## zinc(II) oxide (No. 216)
PBEsol results
remark: doubtful: two programs disagree under PBEsol
average high-frequency dielectric constant: 7.042
n∞ (orientational average): 2.654
experiment: ZnO (P63mc): electronic permittivity = 3.7; ZnO (zincite, P63mc): refractive index = 2.004 (at 589 nm)

## YTeI (No. 129)
PET-OMat-S+D3(BJ) (machine-learned potential) results
cell volume per atom: 30.5 Å3/atom

## GaIn3Se2S2 (No. 160), under 3 GPa pressure
r2SCAN+D3(BJ) results
ΔV/V0: -7.651 %

## Al2BiLaO6 (No. 44), -3% [100] uniaxial strain
SevenNet-0 (machine-learned potential) results
lowest ω_opt(Γ) (< 0 if imaginary): 17.72 cm^-1

## CdCsSb (No. 194)
MACE-MPA-0+D3(BJ) (machine-learned potential) results
single-crystal elastic constant C44: 10.22 GPa
Poisson's ratio from the Hill-averaged bulk and shear moduli: 0.249
longitudinal wave velocity of the polycrystalline aggregate: 2.721 km/s
shear sound speed (polycrystalline): 1.572 km/s
Debye temperature from elastic constants: 152.3 K

## CdBaO2 (No. 152)
r²SCAN results
remark: doubtful
reciprocal of the direction-averaged inverse hole effective mass: 4.019 mₑ

## Ru2PtTi (No. 123)
HSE06 results
ΔEf: -0.57 eV atom⁻¹

## potassium azide (No. 166)
PBEsol results
cell volume per atom: 20.0 Å3/atom
experiment: KN3 (I4/mcm): volume = 16.62 Å³/atom (diffraction)

## Lu4N2S2Se (No. 12)
TASK results
calculated smallest direct gap: 2.428 eV

## In3Pd2Cu (No. 164)
HSE06 results
D(E) averaged from about 0.2 eV below to about 0.2 eV above EF: 0.209 states/eV per atom

## In5AlN6 (No. 146)
PBEsol results
cell volume per atom: 14.5 Å3/atom

## AgRbTe (No. 187)
MN15-L results
calculated VBM–CBM gap: 0.52 eV